Computed values

formula; symmetry; system; experiment; functional; remark; magnetization M [Bohr magnetons per atom]
SrCr2As2; I4/mmm; +2.4% uniaxial strain along [001]; -; BLYP; -; 0.00
FeAlO3; R32; -; FeAlO3 (orthorhombic, Pna21): saturation moment per atom 0.08 μB (powder, approximate, spontaneous magnetization per Fe); r2SCAN; -; 0.00
Fe3Co2Ni; Cmmm; -; -; PBEsol; -; 2.07
Mn3Ge; Pm-3m; -; Mn3Ge (D0_22, I4/mmm): saturation moment per atom 0.23 μB (298 K, composition Mn3.4Ge); PBEsol; -; 1.25
Pb2CoF6; Cmce; -; -; PBE+U; -; 0.33
GdRu2Ge2; I4/mmm; -; saturation moment per atom 1.4 μB (in a saturating field, 2 K, vibrating-sample magnetometry); WC; -; 1.44
CrF2; P42/mnm; -; -; PBEsol; not the ground state; 0.00
CoRh; P3m1; -; -; PBE; -; 0.98
Mn5SbO12; C2/m; +3.6% biaxial strain in the (001) plane; -; PBE+D3(BJ); -; 0.78
VPbAs2Cl2; P2/m; at 0.5 GPa; -; HSE06; -; 0.23
PrB6; Pm-3m; -; -; PBEsol; not the ground state; 0.32
Ni3Pd; P-6m2; -; Ni0.75Pd0.25 (alloy, Fm-3m): saturation moment per atom 0.59 μB; PBEsol; -; 0.59
TiF3; -; isolated sheet; -; PBEsol; -; 0.25
Ni2Pd; P-3m1; -; -; SCAN; -; 0.62
MoNiSi; F-43m; -; -; PBE; -; 0.53
VO2; P-3m1; -; -; LDA; -; 0.33